Computed values

Within PBEsol, MoAlN2 [P3m1] is found to have a density of states within about 0.2 eV of the Fermi energy of 0.738 states/eV per atom, a mean carrier speed at the Fermi energy of 2.351 10⁵ m/s, a Voigt–Reuss–Hill shear modulus of 78.24 GPa, a polycrystalline Young's modulus (Hill) of 210.4 GPa, an elastic constant C11 of 304.0 GPa and an elastic constant C12 of 148.6 GPa.

Within r2SCAN+SOC, CaIr2C2 [Fddd] is found to have a density of states within about 0.2 eV of the Fermi energy of 0.415 states/eV per atom.

TiZnBi [I4/mmm] (+1.8% shear deformation between [110] and [001]) was studied in LDA, where its density of states within about 0.2 eV of the Fermi energy equals 0.688 states/eV per atom.

Within AM05, WC-type zirconium monotelluride is found to have a density of states within about 0.2 eV of the Fermi energy of 0.166 states/eV per atom and a mean carrier speed at the Fermi energy of 2.750 10⁵ m/s.

Within r2SCAN-L, W3Cr5 [P4/mmm] is found to have a density of states within about 0.2 eV of the Fermi energy of 0.612 states/eV per atom.

Within LDA (VWN), Cu6ZnGe [P-6m2] is found to have a density of states within about 0.2 eV of the Fermi energy of 0.299 states/eV per atom.

Within rev-vdW-DF2, HfRuRhGa [F-43m] (+1.5% biaxial strain in the (001) plane) is found to have a density of states within about 0.2 eV of the Fermi energy of 0.111 states/eV per atom, a strain energy per atom of 7.318 meV atom⁻¹ and a ⟨σ_∥⟩ (tension positive) of 5.223 GPa.

Within PBEsol, Lu3GeSe2 [Immm] is found to have a density of states within about 0.2 eV of the Fermi energy of 0.257 states/eV per atom, a Voigt–Reuss–Hill shear modulus of 53.89 GPa, a polycrystalline Young's modulus (Hill) of 132.7 GPa, a Hill-averaged Poisson ratio of 0.231, a v_L (polycrystal) of 4.032 km/s and a polycrystalline transverse sound velocity of 2.384 km/s.

Ta2WMoN4 [Amm2] was studied in r²SCAN, where its density of states within about 0.2 eV of the Fermi energy equals 0.392 states/eV per atom.

Within PBEsol, YNi2Al3 [P6/mmm] is found to have a density of states within about 0.2 eV of the Fermi energy of 0.518 states/eV per atom.

ordered W0.5Mo0.5N [P3m1] was studied in vdW-DF-cx, where its density of states within about 0.2 eV of the Fermi energy equals 0.652 states/eV per atom and its mean carrier speed at the Fermi energy equals 3.702 10⁵ m/s.

CaAl2Ge2 [P-3m1] was studied in r2SCAN+rVV10, where its density of states within about 0.2 eV of the Fermi energy equals 0.067 states/eV per atom.

Y2Pt2Sn [Immm] was studied in HSE12s, where its density of states within about 0.2 eV of the Fermi energy equals 0.460 states/eV per atom.

Within PBEsol, TiNiGa [P-62m] (+0.5% biaxial strain in the (10-10) plane) is found to have a density of states within about 0.2 eV of the Fermi energy of 0.658 states/eV per atom, a strain energy per atom of 0.614 meV atom⁻¹ and a ⟨σ_∥⟩ (tension positive) of 1.337 GPa.

Within LDA, Fe3Rh4Ge [P4/mmm] (at a pressure of 8 GPa) is found to have a density of states within about 0.2 eV of the Fermi energy of 1.037 states/eV per atom, a spin polarization around the Fermi energy of -47.05 % and a largest on-site spin moment of 2.963 μB.

Within vdW-DF2, BaCaCdAg [Amm2] is found to have a density of states within about 0.2 eV of the Fermi energy of 0.797 states/eV per atom and a mean carrier speed at the Fermi energy of 3.756 10⁵ m/s.

SrLaGe4 [I-4m2] was studied in PBEsol, where its density of states within about 0.2 eV of the Fermi energy equals 0.416 states/eV per atom, its direction-averaged Drude plasma frequency equals 3.627 eV, its in-plane Drude plasma frequency equals 3.533 eV, its c-axis Drude plasma frequency equals 3.807 eV, its orientation-averaged ρλ product equals 21.59 10⁻¹⁶ Ω m² and its basal-plane ρλ equals 22.31 10⁻¹⁶ Ω m².

TaAu3 [P6_3/mmc] was studied in r²SCAN, where its density of states within about 0.2 eV of the Fermi energy equals 0.740 states/eV per atom.

ZrV4W [F-43m] was studied in HSE06, where its density of states within about 0.2 eV of the Fermi energy equals 1.075 states/eV per atom, its elastic constant C11 equals 179.4 GPa, its elastic constant C12 equals 221.9 GPa and its elastic constant C44 equals 28.92 GPa.

Within r2SCAN+rVV10, LaZn3Al [I4mm] is found to have a density of states within about 0.2 eV of the Fermi energy of 0.395 states/eV per atom.

Within r²SCAN, manganese aluminum boride MAB phase [Cmmm] (+3% biaxial strain parallel to (001)) is found to have a density of states within about 0.2 eV of the Fermi energy of 0.433 states/eV per atom, a spin polarization around the Fermi energy of 15.22 %, a largest on-site spin moment of 0.830 μB, a strain energy per atom of 25.99 meV atom⁻¹ and a ⟨σ_∥⟩ (tension positive) of 12.33 GPa. Measurements on unstrained Mn2AlB2 (Cmmm) find an ordered moment of 0.71 μB (for Mn, 1.6 K, neutron powder diffraction).

IrPtGe4 [P4/mmm] was studied in BLYP, where its density of states within about 0.2 eV of the Fermi energy equals 0.258 states/eV per atom.

Within BEEF-vdW, Co2CuAl5 [Pm] is found to have a density of states within about 0.2 eV of the Fermi energy of 0.388 states/eV per atom.

Within PBEsol, YFe2GeSi [I4mm] is found to have a density of states within about 0.2 eV of the Fermi energy of 0.970 states/eV per atom, a spin polarization around the Fermi energy of -21.00 % and a largest on-site spin moment of 0.186 μB.